Computed values

Cu2BiInSe4 (I-42m), Ti substituting for Bi, 1 in 4 by DD-r2SCANH (remark: doubtful: the step to a band edge, which was taken from another method's bands, may not hold here) => calculated largest eigenvalue gap in the neighborhood of the Fermi level 1.094 eV, calculated energy separation between the highest filled and lowest empty states 1.094 eV
SeS (#19) by M05 => calculated largest eigenvalue gap in the neighborhood of the Fermi level 3.075 eV, calculated energy separation between the highest filled and lowest empty states 3.075 eV
Mg3V2O8 (#64) by PBEsol+U+SOC => calculated largest eigenvalue gap in the neighborhood of the Fermi level 3.693 eV, calculated energy separation between the highest filled and lowest empty states 3.693 eV [measured: optical gap = 3.85 eV (fundamental absorption boundary, optical absorption)]
SnGe2Si3N8 (R-3m), neutral Sn-on-Si antisite, 28-atom cell by DFT-r2SCAN => calculated largest eigenvalue gap in the neighborhood of the Fermi level 2.313 eV, calculated energy separation between the highest filled and lowest empty states 2.313 eV
W2Fe3Al2 (R3m) by DFT-HSE06 => calculated largest eigenvalue gap in the neighborhood of the Fermi level 0.549 eV, calculated energy separation between the highest filled and lowest empty states 0.549 eV
MgCd3Te4 (Pmm2), Hg substituting for Cd (site 1 of 2), 1 in 12 by DD-r2SCANH => calculated largest eigenvalue gap in the neighborhood of the Fermi level 2.217 eV, calculated energy separation between the highest filled and lowest empty states 2.217 eV
LiBaAs (P-6m2) by r2SCAN+D3(BJ) => calculated largest eigenvalue gap in the neighborhood of the Fermi level 0.987 eV, calculated energy separation between the highest filled and lowest empty states 0.987 eV
Ag2CO3 (P21/m), Zr substituting for Ag, 1 in 12 by DFT-PBEsol (remark: doubtful: the cell isn't fully relaxed) => calculated largest eigenvalue gap in the neighborhood of the Fermi level 0.347 eV, calculated energy separation between the highest filled and lowest empty states 0.000 eV [measured: undoped Ag2CO3 (monoclinic, P21/m): band gap = 2.36 eV (powder, UV-vis diffuse reflectance)]
ordered Mg0.75Hg0.25S (#31), P replacing S (site 1 of 3), substitution level 1/16 by DFT-PBEsol => calculated largest eigenvalue gap in the neighborhood of the Fermi level 1.522 eV, calculated energy separation between the highest filled and lowest empty states 0.246 eV
Cs2ZrO3 (#63), neutral native O interstitial, calculated in a cell of 36 atoms by DFT-r2SCAN => calculated largest eigenvalue gap in the neighborhood of the Fermi level 4.385 eV, calculated energy separation between the highest filled and lowest empty states 4.385 eV
Sn4GeS5Se5, sheet by DFT-HSE06 => calculated largest eigenvalue gap in the neighborhood of the Fermi level 1.424 eV, calculated energy separation between the highest filled and lowest empty states 1.424 eV
Zn2PN3 (#36), Se replacing P, substitution level 1/6 by DFT-HSE06 => calculated largest eigenvalue gap in the neighborhood of the Fermi level 1.658 eV, calculated energy separation between the highest filled and lowest empty states 1.658 eV, net spin magnetization integrated over the cell 1 μB, maximum local spin moment 0.400 μB [measured: undoped Zn2PN3 (Cmc21): band gap = 3.8 eV (powder, 295 K, diffuse reflectance)]
ordered Sc0.25Ga0.5Al0.25N (#65), neutral Al-site vacancy, calculated in a cell of 32 atoms by DFT-PBEsol => calculated largest eigenvalue gap in the neighborhood of the Fermi level 0.303 eV, calculated energy separation between the highest filled and lowest empty states 0.000 eV
CdS (R3m) by optB86b-vdW => calculated largest eigenvalue gap in the neighborhood of the Fermi level 1.020 eV, calculated energy separation between the highest filled and lowest empty states 1.020 eV [measured: CdS (P63mc): band gap = 2.42 eV]
ordered Mg1.75Cd0.25GeO4 (#10), widely separated impurity pair by DFT-HSE06 => calculated largest eigenvalue gap in the neighborhood of the Fermi level 4.075 eV, calculated energy separation between the highest filled and lowest empty states 4.075 eV, pair interaction energy E_int (negative values indicate attraction) 0.052 eV
ZnSnSb2 (#122) by DFT-HSE06 => calculated largest eigenvalue gap in the neighborhood of the Fermi level 0.544 eV, calculated energy separation between the highest filled and lowest empty states 0.544 eV [measured: band gap = 0.4 eV (chalcopyrite, 298 K)]
P (Amm2), neutral P vacancy (site 4 of 4), 24-atom cell by HSE12 (remark: doubtful) => calculated largest eigenvalue gap in the neighborhood of the Fermi level 0.826 eV [measured: undoped P (black phosphorus (orthorhombic), Cmce): band gap = 0.33 eV (4.4 K, scanning tunneling spectroscopy)]
RbLiCdS2 (#119), Be replacing Li, substitution level 1/5 by DFT-HSE06 => calculated largest eigenvalue gap in the neighborhood of the Fermi level 2.905 eV, calculated energy separation between the highest filled and lowest empty states 0.000 eV
BaSr2S3 (#164), neutral antisite Ba on the Sr sublattice, calculated in a cell of 24 atoms by GW (G0W0@r2SCAN) => calculated largest eigenvalue gap in the neighborhood of the Fermi level 3.865 eV, calculated energy separation between the highest filled and lowest empty states 3.865 eV
Sn2TiO4 (#135), Ge replacing Sn, substitution level 1/8 by DFT-r2SCAN => calculated largest eigenvalue gap in the neighborhood of the Fermi level 1.029 eV, calculated energy separation between the highest filled and lowest empty states 1.029 eV [measured: undoped Sn2TiO4 (P42/mbc): band gap = 1.5 eV (powder, surface photovoltage spectroscopy)]
H3CuZnO3Cl (#11) by MS1 => calculated largest eigenvalue gap in the neighborhood of the Fermi level 1.655 eV, calculated energy separation between the highest filled and lowest empty states 1.655 eV
In3Ga2AlAs6 (#6), Bi replacing As (site 4 of 6), substitution level 1/24 by DFT-HSE06 => calculated largest eigenvalue gap in the neighborhood of the Fermi level 0.408 eV, calculated energy separation between the highest filled and lowest empty states 0.408 eV
Zn7SSe6 (Imm2), neutral Zn vacancy (site 2 of 4), 28-atom cell by DFT-HSE06 (remark: doubtful: the moment doesn't fit the electron count, so bands are partly filled on this k-mesh) => calculated largest eigenvalue gap in the neighborhood of the Fermi level 1.778 eV, calculated energy separation between the highest filled and lowest empty states 0.000 eV, net spin magnetization integrated over the cell 1.25 μB, maximum local spin moment 0.250 μB
ordered In0.5Ga0.5P0.5As0.5 (#115), Sb replacing P (next to 4 In), substitution level 1/8 by evGW@r2SCAN => calculated largest eigenvalue gap in the neighborhood of the Fermi level 1.026 eV, calculated energy separation between the highest filled and lowest empty states 1.026 eV